{"compound": "SrTiO3", "space_group": "P63/mmc", "system": "+1% uniaxial strain along [1-100]", "method": "PBEsol", "volume per atom [Å³/atom]": 12, "measured": "unstrained SrTiO3 (Pm-3m): volume 11.91 Å³/atom (diffraction)"}
{"compound": "Sc₂GaAlSe₆", "space_group": "Cm", "method": "LDA", "volume per atom [Å³/atom]": 22}
{"compound": "cubic Li₃Bi", "method": "SCAN", "volume per atom [Å³/atom]": 19}
{"compound": "PdSe₂", "space_group": "Pa3̄", "system": "+1.6% biaxial strain in the (111) plane", "method": "rVV10", "volume per atom [Å³/atom]": 22, "measured": "unstrained PdSe2 (Pbca): volume 21.20 Å³/atom (diffraction)"}